Computed values

formula, space group, method, volume [Å³ per atom], lab value
monoclinic ZnSiTe3, "C2/m, No. 12", r2SCAN, 35.5, -
monoclinic Cs4Mn3V4O15, "C2/m, No. 12", r2SCAN, 18.8, -
Ta3OsB3, Cmcm, PBE, 11.9, -
antifluorite potassium hexachlororhenate, "Fm-3m, No. 225", r2SCAN, 26.7, volume = 26.64 Å³/atom (diffraction)
hexagonal TlNb6S8, "P-6, No. 174", r2SCAN, 18.4, -
orthorhombic Li2ReO4, "Cmce, No. 64", r2SCAN, 10.2, -
monoclinic Ba2PdGe2O7, "C2/c, No. 15", r2SCAN, 16.3, -
hexagonal VI3 (vanadium triiodide), "P63/mcm, No. 193", r²SCAN+rVV10, 35.1, -
RbAgCdTe2, I-4m2, PBEsol, 31.0, -
monoclinic Be3(AsO4)2·2H2O, "C2/c, No. 15", r²SCAN+rVV10, 9.6, "volume = 9.80 Å³/atom (120 K, diffraction)"
Gd2PtAs2, P63/mmc, r2SCAN, 22.8, -
orthorhombic Li4Sm3Ge4, "Immm, No. 71", PBE, 19.8, "volume = 19.51 Å³/atom (200 K, diffraction)"
VO2, Imma, r²SCAN+U, 23.7, VO2 (P21/c): volume = 9.79 Å³/atom (diffraction)
rhombohedral BaNi(CO3)2, "R-3, No. 148", r2SCAN, 12.2, -
rhombohedral Ca4CoO5, "R-3m, No. 166", r²SCAN+U, 12.8, -
tetragonal K2Mn2O3, "P42/nnm, No. 134", PBE, 17.9, -